Computed values

[DFT (LDA)] Au4Sn2BiSb (P2) (remark: doubtful: it includes the strain energy of another functional's geometry): energy relative to the I4/mmm ordering = -0.697 meV per atom
[r2SCAN+rVV10] Ni4SnSb (P4mm): mean density of states in a window of roughly ±0.2 eV centred on EF = 0.644 states/eV per atom
[BEEF-vdW] hexagonal WC (tungsten carbide) (P6₃/mmc): mean density of states in a window of roughly ±0.2 eV centred on EF = 0.289 states/eV per atom, average Fermi velocity = 3.537 10⁵ m/s, energy per atom referenced to the P4/nmm structure = -213.7 meV per atom
[DFT (r2SCAN)] Au2CdSnS4 (Pmn21) (remark: doubtful): direction-averaged hole mass mh (harmonic mean) = 0.811 m₀
[DFT (r2SCAN)] Zr2RuSi2 (Immm): theoretical band gap Eg = 0.0 eV
[SCAN+rVV10] L12 Fe₃Ge, +2% uniaxial strain parallel to [001]: volume = 12 Å3/atom; vs measured: unstrained Fe3Ge (P63/mmc): volume = 12.21 Å³/atom (diffraction)
[DFT (LDA)] hexagonal UCoGa (P6̄2m), (0001) in-plane biaxial strain of +2.4%, no out-of-plane cell relaxation: theoretical band gap Eg = 0.0 eV; vs measured: unstrained UCoGa (ZrNiAl type, P-62m): band gap = 0 eV (a metal, no gap)
[MN15] monoclinic Bi₂Ge₂S₇ (C2/m): lowest photon energy hν with α ≥ 10 μm⁻¹ = 3.462 eV, reflectance (589 nm) = 21.92 %, real refractive index (589 nm) = 2.761, optical constant k at λ = 589 nm = 0.000, real refractive index (193 nm) = 2.311, optical constant k at λ = 193 nm = 1.781
[DFT (PBEsol)] hexagonal AuCuFe₂O₄ (P6̄m2), (0001)-plane biaxial strain: -1.2% (remark: doubtful: it relaxed to a cell whose proportions differ from the given one's by over 8%): magnetization M = 0.3 μB per atom
[evGW@r2SCAN] orthorhombic Ga₅N₂P₂As (Imm2), -1% uniaxial strain parallel to [010]: theoretical band gap Eg = 1.5 eV
[DFT (LDA)] MgZn3S2TeSe (Pm): direction-averaged hole mass mh (harmonic mean) = 0.306 m₀
[PET-OMat-S (machine-learned potential)] NpP (Fm-3m): bulk modulus B = 64 GPa
[MS1] B2S2O9 (C2), at 3 GPa: CBM effective mass = 0.62 m₀
[HSE06+D3] In2Ga2SSe3 (Pm), -1.2% biaxial strain in the (001) plane: unit cell dimension a = 6.595 Å, length of lattice vector b = 3.779 Å, unit cell dimension c = 8.705 Å, crystal density = 5.043 g/cm3, mean distance to the closest neighbouring atom = 2.449 Å, d_min(S–first shell) = 2.358 Å
[hybrid DFT (HSE06)] Mg3PdAu5Zn3 (Imm2), +1.5% uniaxial strain along [100]: theoretical band gap Eg = 0.0 eV
[DFT (PBEsol)] Nb4Cr2IrRh (P4/mmm): theoretical band gap Eg = 0.0 eV
[DFT (r2SCAN)] tetragonal Ag₇Cu (P4/mmm), (110)-plane biaxial strain: +2%: mean density of states in a window of roughly ±0.2 eV centred on EF = 0.271 states/eV per atom, ΔE vs. the undeformed cell = 3.324 meV per atom, ⟨σ∥⟩ (tension positive) = 1.580 GPa
[DFT (r2SCAN)] hexagonal Sn₃ZnN₂ (P6₃/mmc): crystal density = 7.432 g/cm3, mean distance to the closest neighbouring atom = 2.503 Å, unit cell dimension a = 3.253 Å, unit cell dimension c = 21.92 Å, average distance from the Sn site to the atoms in its nearest-neighbour shell = 2.425 Å
[WC] Rb2NiF5 (P4/mmm), no spin: mean density of states in a window of roughly ±0.4 eV centred on EF = 0.268 states/eV per atom
[rSCAN] B1 cadmium selenide, applied [110]–[001] shear of +1.8% (remark: doubtful: the average over energy may be far from the value at the Fermi level itself, and can even change the other way): mean density of states in a window of roughly ±0.2 eV centred on EF = 0.172 states/eV per atom
[DFT (r2SCAN)] monoclinic SnGeSSe (P2/m): enthalpy of formation = -0.2 eV per atom
[DFT (r2SCAN)] tetragonal Ba₂SrHf₃O₉ (P4/mmm), at 1.5 gigapascals: unit cell dimension a = 4.133 Å, unit cell dimension c = 12.40 Å, crystal density = 8.170 g/cm3, mean distance to the closest neighbouring atom = 2.230 Å, d_min(Hf–first shell) = 2.032 Å, distance from hafnium to the furthest atom in its first coordination sphere = 2.087 Å
[DFT (r2SCAN)] hexagonal TaCo₃ (P6₃/mmc): crystal density = 12.74 g/cm3, mean distance to the closest neighbouring atom = 2.456 Å, unit cell dimension a = 5.115 Å, unit cell dimension c = 4.114 Å, average Ta-site bond length (12 nearest neighbors) = 2.569 Å; vs measured: TaCo3 (α, Cu3Au type, Pm-3m): density = 12.25 g/cm³ (X-ray density, metastable phase, X-ray diffraction)
[PBEsol+DMFT] orthorhombic NbW₂MoS₈ (Pmm2), applied [001]–[100] shear of +2.4%: maximum PM-phase persistent d-shell moment = 0.143 μB, largest unscreened (instantaneous) d-shell local moment = 1.739 μB, effective mass enhancement = 1.087